DFT results

| Formula | Space group | Case | Functional | Remark | Result | experiment |
|---|---|---|---|---|---|---|
| HfIrSn | F-43m | - | HISS+SOC | - | V/N 20.9 Å³ per atom | - |
| Ta2S5 | Cmmm | - | HSE | - | formation energy per atom -0.68 eV per atom | - |
| LaLiO2 | P63/mmc | - | r²SCAN | - | lowest ω_opt(Γ) (< 0 if imaginary) 21.30 cm⁻¹; mean electronic dielectric constant ε_∞ 3.322; directionally averaged long-wavelength refractive index 1.823; optical anisotropy Δn (n_e − n_o) -0.256 | - |
| MgHfN2 | Pnma | - | PET-OMat-S (machine-learned potential) | - | V/N 13.2 Å³ per atom | - |
| GeO2 | I-4 | - | HSE | - | calculated E_gap 5.78 eV | GeO2 (rutile, P42/mnm): band gap = 4.68 eV (10 K, optical absorption) |
| Ti2TaAl5 | I4/mmm | - | GGA-PBEsol | - | calculated E_gap 0.00 eV | - |
| SnSi3 | Pmmn | ε_biax = -2.25% in the (010) plane, all other strains zero | GGA-PBEsol | without LO-TO splitting | maximum zone-center phonon frequency (no LO-TO splitting) 511 cm⁻¹ | - |
| CaCu2Ag2 | I4/mmm | - | WC | doubtful: it includes the strain energy of another functional's geometry | formation energy per atom -0.06 eV per atom | - |